Simulation summary

[DFT-r2SCAN] L12 Pd3Mn: density of states N(E) averaged over approximately EF ± 0.2 eV = 0.770 states/eV per atom, Fermi velocity averaged over the Fermi surface = 4.207 10⁵ m/s, DOS spin polarization near EF = -35.67 %, maximum site-projected spin moment = 4.148 μ_B; vs measured: Pd3Mn (I4/mmm): ordered moment 4 μB (powder, for Mn, neutron diffraction)